Simulation summary

DFT (LDA) predicts that hexagonal FeCo$_{2}$ in P$\bar{6}$m2, hexagonal (under an applied pressure of 12 GPa) has a density of states within about 0.2 eV of the Fermi energy of 1.534 states/eV per atom, a spin polarization around the Fermi energy of 6.36 % and a largest on-site spin moment of 1.331 Bohr magnetons.
r²SCAN+rVV10 gives a two-dimensional crystal of ordered TiS$_{0.5}$Se$_{1.5}$ a density of states within about 0.2 eV of the Fermi energy of 0.203 states/eV per atom.
DFT (PBEsol) predicts that tetragonal TiCo$_{3}$ in I4/mmm, tetragonal has a density of states within about 0.2 eV of the Fermi energy of 1.277 states/eV per atom, an average Fermi velocity of 2.140 10⁵ m/s, a spin polarization around the Fermi energy of -56.73 %, a largest on-site spin moment of 1.138 Bohr magnetons, a direction-averaged Drude plasma frequency of 4.396 eV and an intraband plasma frequency ω$_{p}$ (E ∥ ab) of 4.350 eV.
r²SCAN+D3(BJ)-ATM predicts that trigonal Pt$_{3}$S$_{2}$Se$_{4}$ in P3m1, trigonal (+1.5% (0001) biaxial strain) (remark: doubtful: it relaxed to a cell whose proportions differ from the given one's by over 8%) has a density of states within about 0.2 eV of the Fermi energy of 0.059 states/eV per atom, an energy difference ΔE with respect to the unstrained lattice of 5.103 meV per atom and a ⟨σ$_{∥}$⟩ (tension positive) of 2.619 GPa.
DFT (PBE) gives orthorhombic Sr$_{2}$Zr$_{2}$Se$_{3}$Te$_{3}$ in Amm2, orthorhombic a density of states within about 0.2 eV of the Fermi energy of 0.213 states/eV per atom.
optB88-vdW gives monoclinic CoAl$_{2}$Ni in Cm, monoclinic a density of states within about 0.2 eV of the Fermi energy of 0.518 states/eV per atom and an average Fermi velocity of 3.351 10⁵ m/s.
DFT (PBEsol) gives TaMo in Cmmm (+1.6% biaxial strain in the (001) plane, other dimensions held) a density of states within about 0.2 eV of the Fermi energy of 0.716 states/eV per atom, an average Fermi velocity of 6.604 10⁵ m/s, an energy difference ΔE with respect to the unstrained lattice of 13.29 meV per atom and a ⟨σ$_{∥}$⟩ (tension positive) of 7.660 GPa.
vdW-DF-C09 gives monoclinic MoP$_{2}$ in C2/m, monoclinic a density of states within about 0.2 eV of the Fermi energy of 0.217 states/eV per atom.
DFT (LDA) predicts that orthorhombic ordered W$_{0.5}$Mo$_{0.5}$N in Pmm2, orthorhombic (sheared by +6.75% between the [010] and [100] axes) has a density of states within about 0.2 eV of the Fermi energy of 0.532 states/eV per atom and an average Fermi velocity of 5.198 10⁵ m/s.
LAK gives orthorhombic Ca$_{2}$InSb in Amm2, orthorhombic a density of states within about 0.2 eV of the Fermi energy of 0.594 states/eV per atom and an average Fermi velocity of 3.647 10⁵ m/s.
DFT (r2SCAN) predicts that Hf2Ta3C5 in R-3m (-2% biaxial strain in the (0001) plane) has a density of states within about 0.2 eV of the Fermi energy of 0.242 states/eV per atom.
DFT (PBEsol) predicts that rhombohedral HfMoC$_{2}$ in R$\bar{3}$m, rhombohedral has a density of states within about 0.2 eV of the Fermi energy of 0.315 states/eV per atom and an average Fermi velocity of 5.115 10⁵ m/s.
DFT (PBE) gives orthorhombic Si$_{4}$CGe$_{3}$ in Amm2, orthorhombic a density of states within about 0.2 eV of the Fermi energy of 0.103 states/eV per atom.
DFT (r2SCAN) gives orthorhombic NiAl$_{3}$ in Imm2, orthorhombic a density of states within about 0.2 eV of the Fermi energy of 0.370 states/eV per atom and an average Fermi velocity of 7.224 10⁵ m/s.
DFT (LDA) predicts that NiAs-type CrSb has a density of states within about 0.2 eV of the Fermi energy of 0.669 states/eV per atom, an average Fermi velocity of 3.746 10⁵ m/s, a spin polarization around the Fermi energy of 26.17 % and a largest on-site spin moment of 2.344 Bohr magnetons. When it is measured, the ordered moment is 2.7 μB (hexagonal, for Cr, neutron diffraction).
LAK predicts that hexagonal MoB$_{2}$ in P6$_{3}$/mmc, hexagonal (+1.5% (11$\bar{2}$0) biaxial strain) has a density of states within about 0.2 eV of the Fermi energy of 0.169 states/eV per atom.
PBE+D3(BJ) predicts that AgGaSeTe in P3m1 (-1.6% uniaxial strain along [0001]) has a density of states within about 0.2 eV of the Fermi energy of 0.352 states/eV per atom and an average Fermi velocity of 6.265 10⁵ m/s.
DFT (PBEsol) gives LiZnAuSn in F-43m a density of states within about 0.2 eV of the Fermi energy of 0.237 states/eV per atom and an average Fermi velocity of 10.64 10⁵ m/s.
DFT (PBE) predicts that trigonal B$_{2}$CTe in P3m1, trigonal has a density of states within about 0.2 eV of the Fermi energy of 0.233 states/eV per atom and an average Fermi velocity of 6.221 10⁵ m/s.
DFT (PBE) gives trigonal Hf$_{2}$NbMoN$_{4}$ in P3m1, trigonal (-0.8% (0001) biaxial strain) a density of states within about 0.2 eV of the Fermi energy of 0.457 states/eV per atom, an energy difference ΔE with respect to the unstrained lattice of 2.091 meV per atom and a ⟨σ$_{∥}$⟩ (tension positive) of -3.949 GPa.
DFT (PBEsol) gives orthorhombic WTiO$_{4}$ in Cmmm, orthorhombic (under an applied pressure of 2.5 GPa) a density of states within about 0.2 eV of the Fermi energy of 0.578 states/eV per atom.
DFT (LDA) gives CSi5 in Imm2 (at 2 GPa) a density of states within about 0.2 eV of the Fermi energy of 0.082 states/eV per atom.
DFT (PBE) gives a two-dimensional crystal of NbSe$_{2}$ (+3% uniaxial strain along the shortest lattice vector) a density of states within about 0.2 eV of the Fermi energy of 0.687 states/eV per atom, an energy difference ΔE with respect to the unstrained lattice of 5.510 meV per atom and a uniaxial stress (tension positive) of 1.827 N/m.
DFT (PBEsol) gives InAlNSb in P3m1 (+3% shear strain between [11-20] and [1-100]) a density of states within about 0.2 eV of the Fermi energy of 0.240 states/eV per atom and a τ of 0.429 GPa.
RPBE predicts that tetragonal NiAgIn$_{4}$ in I422, tetragonal (-0.5% (001) biaxial strain) has a density of states within about 0.2 eV of the Fermi energy of 0.497 states/eV per atom.
r²SCAN+rVV10 predicts that B2 IrAl in Pm$\bar{3}$m, cubic (remark: doubtful) has a density of states within about 0.2 eV of the Fermi energy of 0.202 states/eV per atom.
DFT (PBEsol) gives rhombohedral LiMnO$_{2}$ in R3m, rhombohedral (remark: not the ground state) a density of states within about 0.2 eV of the Fermi energy of 0.706 states/eV per atom, an average Fermi velocity of 1.452 10⁵ m/s, a spin polarization around the Fermi energy of 73.14 % and a largest on-site spin moment of 3.621 Bohr magnetons. In the lab, LiMnO2 (Pmmn) shows an ordered moment of 3.69 μB (for Mn, at 11 K, by neutron diffraction, on a powder).
DFT (LDA) predicts that trigonal SnTi$_{2}$CGe$_{2}$ in P3m1, trigonal has a density of states within about 0.2 eV of the Fermi energy of 0.572 states/eV per atom.
DFT (PBEsol) predicts that monoclinic VZnAs in C2, monoclinic has a density of states within about 0.2 eV of the Fermi energy of 0.789 states/eV per atom.
DFT (PBE) predicts that HfTi3Si4 in Pm (+1.5% biaxial strain in the (001) plane) has a density of states within about 0.2 eV of the Fermi energy of 0.310 states/eV per atom, an energy difference ΔE with respect to the unstrained lattice of 5.562 meV per atom and a ⟨σ$_{∥}$⟩ (tension positive) of 3.955 GPa.
WC gives rhombohedral ordered NiS$_{0.5}$Se$_{0.5}$ in R$\bar{3}$m, rhombohedral a density of states within about 0.2 eV of the Fermi energy of 0.640 states/eV per atom and an average Fermi velocity of 4.964 10⁵ m/s.
DFT (PBEsol) predicts that hexagonal SrPtSb in P$\bar{6}$m2, hexagonal (+1.5% (0001) biaxial strain) has a density of states within about 0.2 eV of the Fermi energy of 0.467 states/eV per atom, an average Fermi velocity of 6.070 10⁵ m/s and a ⟨σ$_{∥}$⟩ (tension positive) of 2.572 GPa.